Formula	Symmetry	Case	Method	Remark	Electron affinity [eV]	observed
Zr3SnO8	I-42m	(112) facet, terminated by 2 O, with O beneath, from the bulk band edges	r2SCAN meta-GGA	-	2.85	-
CdAl4Sb4S	R3m	(01-120) facet, CdS-terminated, with Al4Sb4 beneath, from the bulk band edges	r2SCAN+rVV10	-	4.17	-
BaPdS2	Cmcm	(130) facet, S-terminated, with BaS beneath, from the bulk band edges	HSE06 hybrid DFT	-	3.86	-
Sr2ZnF6	Cmce	(112) facet, terminated by SrF (out of SrF2), with F, ZnF2, F, SrF2 and F beneath, from the bulk band edges	r2SCAN meta-GGA	-	1.64	-
Sr2YSbO6	R-3	(11-20) facet, O-terminated, with O and O beneath, from the bulk band edges	r2SCAN meta-GGA	-	1.67	-
melilite-type Ca2ZnGe2O7	-	(110) facet, GeO-terminated, with 2 O beneath, from the bulk band edges	r2SCAN meta-GGA	-	2.83	-
K2PO3F	Pnma	(001) facet, terminated by O (out of OF), with F (out of OF), K, P, 2 O, K, K, 2 O, P, K, OF, OF and K beneath, from the bulk band edges	r2SCAN meta-GGA	-	1.00	-
antiferrodistortive SrTiO3	-	(101) facet, terminated by a half-occupied layer of SrO3, with Ti, SrO3 and Ti beneath, from the bulk band edges	r2SCAN meta-GGA	-	3.88	SrTiO3 (perovskite, Pm-3m): electron affinity = 4.1 eV (single crystal)
weberite-type Ag2MgInF7	-	(011) facet, terminated by a half-occupied layer of F, with F and F beneath, from the bulk band edges	r2SCAN meta-GGA	-	4.95	-
C4H3KN2O4	C2/c	(100) facet, terminated by 4 N, with OH beneath, from the bulk band edges	HSE06 hybrid DFT	-	2.90	-
GaCrSnO6	P42nm	(100) facet, terminated by 3 O, with GaCrSn beneath, from the bulk band edges	r2SCAN meta-GGA	-	6.89	-
TiNbSbO6	P-1	(010) facet, O-terminated, with O and O beneath, from the bulk band edges	r2SCAN meta-GGA	-	4.74	-
LaY2ScSe6	R3	(01-12) surface, ending in 2 Se over La, from the bulk band edges	HSE06 hybrid DFT	-	3.01	-
SrCu2GeS4	P3221	(10-10) facet, S-terminated, with Ge beneath, from the bulk band edges	HSE06 hybrid DFT	-	3.12	-
BaSr2MgSi2O8	P-3m1	(11-20) facet, terminated by 2 O, with BaSr2MgSi2O4 beneath, from the bulk band edges	HSE06 hybrid DFT	-	0.52	-
Ba3(BO3)2	R-3c	(01-12) facet, O-terminated, with Ba beneath, from the bulk band edges	HSE06 hybrid DFT	-	-0.45	-
TlNdP2S7	P21/c	(100) facet, Tl-terminated, with 2 S beneath, from the bulk band edges	r2SCAN+rVV10	4f levels left out	3.38	-
CaCo3(P2O7)2	P21/c	(100) facet, terminated by O (out of PO), with a half-occupied layer of Ca, P (out of PO) and O beneath, from the bulk band edges	r2SCAN+U	-	3.70	-
karrooite (MgTi2O5)	Cmcm	(023) facet, O-terminated, with O and O beneath, from the bulk band edges	HSE06 hybrid DFT	-	3.73	-
rutile GeO2	-	(110) facet, O-terminated, with Ge2O2 beneath, from the bulk band edges	r2SCAN meta-GGA	-	5.94	-
LaY(AsO4)2	I-4	(112) facet, O-terminated, with O beneath, from the bulk band edges	HSE06 hybrid DFT	-	2.51	-
Na4Fe2O5	P21/c	(10-2) facet, O-terminated, with Na2FeO beneath, from the bulk band edges	r2SCAN+U	-	1.75	-
HfMo2O8	P-3m1	(0001) facet, O-terminated, with Mo beneath, from the bulk band edges	HSE06 hybrid DFT	-	5.17	-
HT-K2LiAlF6	-	(0001) facet, terminated by a half-occupied layer of Li, with K beneath, from the bulk band edges	HSE06 hybrid DFT	-	-1.51	-